DFT results

hafnium zirconium carbide Hf5ZrC [Cm, No. 8] by PBEsol => bulk modulus 122 GPa
ordered CaSe0.25Te0.75 [Cmmm, No. 65] by CAM-B3LYP => calculated band gap Eg 5.08 eV
ZrPt2Zn [P4/mmm] by HSE06 => bulk modulus 186 GPa
sodium tantalum bismuth oxide Na2TaBiO6 [R3, No. 146], -0.8% biaxial strain in the (0001) plane by PBEsol => volume 12.4 A^3/atom
Na2GeSeTe [P21/m, No. 11] by r2SCAN => volume 29.2 A^3/atom
AlScZr2 [P4mm] by PBEsol (remark: without LO-TO splitting) => maximum zone-center phonon frequency (no LO-TO splitting) 277 cm-1
spinel cadmium gallium oxide by PBEsol => volume 11.4 A^3/atom
LiTiRuP [F-43m] by PET-OMat-S+D3(BJ) (machine-learned potential) => volume 12.2 A^3/atom
ordered Sc0.5In0.5WN3 [Pm, No. 6] by PBEsol => volume 14.0 A^3/atom
sphalerite zinc telluride by evGW0@r2SCAN => calculated minimum vertical band gap 2.548 eV [measured: band gap = 2.25 eV (sphalerite, at Γ)]
CdZn3GeO6 [R3m, No. 160] by LDA (remark: doubtful: it includes the strain energy of another functional's geometry) => heat of formation -1.53 eV atom⁻¹
Y4SbS3 [Cmmm, No. 65] by PBEsol => electrical resistivity at 300 K 39.9 μΩ cm
ordered AlP0.25As0.5Sb0.25 [P-4m2, No. 115] by PBEsol => C33 100.9 GPa, C44 46.98 GPa, Poisson's ratio from the Hill-averaged bulk and shear moduli 0.275, theoretical Vickers hardness (Hv, empirical model) 5.596 GPa, longitudinal sound speed in the polycrystalline material 5.768 km/s, polycrystalline transverse sound velocity 3.213 km/s
EuC2 (europium dicarbide) [I4/mmm, No. 139] by r2SCAN (remark: without LO-TO splitting) => maximum zone-center phonon frequency (no LO-TO splitting) 1802 cm-1 [measured: EuC2 (C2/c): highest zone-centre phonon = 1837 cm⁻¹ (powder, Raman)]
NiAgIn4 intermetallic [P4/mmm, No. 123], at 1.5 GPa by r2SCAN => lowest zone-center optical phonon frequency (negative if imaginary) 75.07 cm-1
Ta2Mo intermetallic [Fmmm, No. 69] by PET-OMat-S (machine-learned potential) => heat of formation -0.07 eV atom⁻¹
SrMgAg2In2 intermetallic [P-3m1, No. 164] by r2SCAN+SOC => heat of formation -0.32 eV atom⁻¹
Ga2S2Te [Cc, No. 9] by r2SCAN+D3(BJ) => calculated band gap Eg 2.20 eV
MgMoRh2 intermetallic [Cmmm, No. 65] by PBEsol => mean density of states in a window of roughly ±0.4 eV centred on EF 0.657 states/eV per atom, frequency of the highest optical mode at Γ in the computed cell 332.7 cm-1
Fr3CsPt2H4 [Amm2] by PBEsol => frequency of the highest optical mode at Γ in the computed cell 1976 cm-1, alloy formation enthalpy from the I4/mmm parent compounds Fr2PtH2 and Cs2PtH2 0.451 meV atom⁻¹
magnesium yttrium oxide MgY3O [Pm-3m, No. 221] by PBEsol => volume 21.8 A^3/atom
calcium mercury fluoride CaHg3F8 [Pm-3m, No. 221] by PBEsol => heat of formation -2.05 eV atom⁻¹
BeCdSe2 [Cm], -2.25% biaxial strain in the (010) plane by PBE0 => calculated band gap Eg 3.40 eV
sodium gold fluoride NaAuF6 [R-3, No. 148] by vdW-DF-C09 (remark: without LO-TO splitting) => maximum zone-center phonon frequency (no LO-TO splitting) 591 cm-1
Al5P2As2Sb [R3m] by r2SCAN (remark: without LO-TO splitting) => maximum zone-center phonon frequency (no LO-TO splitting) 455 cm-1
In2PSb [R3m] by HSE06 => volume 30.2 A^3/atom
hexagonal lanthanum(III) oxide [P-3m1, No. 164] by HSE06 => crystal density 6.625 g/cm³, average distance from each atom to its closest neighbor 2.430 Å, lattice parameter a 3.919 Å, unit-cell parameter c 6.139 Å, mean interatomic distance between lanthanum and its 6 nearest neighbouring atoms 2.494 Å [measured: density = 6500 kg/m³, a = 3.937, c = 6.132 Å (P-3m1 lanthanum oxide, powder XRD)]
TaS2 (tantalum(IV) sulfide) [R-3m, No. 166], -2.4% biaxial strain in the (0001) plane, other dimensions held by LDA => mean density of states in a window of roughly ±0.2 eV centred on EF 0.428 states/eV per atom, Fermi velocity averaged over the Fermi surface 5.964 10⁵ m/s, E_strain 15.66 meV atom⁻¹, avg. in-plane stress (+ = tension) -5.758 GPa
Ti3Ge [Pm-3n] by PBEsol => Poisson's ratio from the Hill-averaged bulk and shear moduli 0.308, longitudinal sound speed in the polycrystalline material 6.075 km/s, polycrystalline transverse sound velocity 3.201 km/s, Debye temperature from elastic constants 427.5 K
BeZn3S2Se2 [Amm2, No. 38] by MGGAC => directionally averaged hole effective mass (harmonic mean) 0.460 m_e
tin zirconium iodide SnZrI6 [R-3, No. 148] by GW (G0W0@r2SCAN) => calculated band gap Eg 2.10 eV
lanthanum copper telluride LaCuTe2 [Pmma, No. 51] by r2SCAN (remark: without LO-TO splitting) => maximum zone-center phonon frequency (no LO-TO splitting) 257 cm-1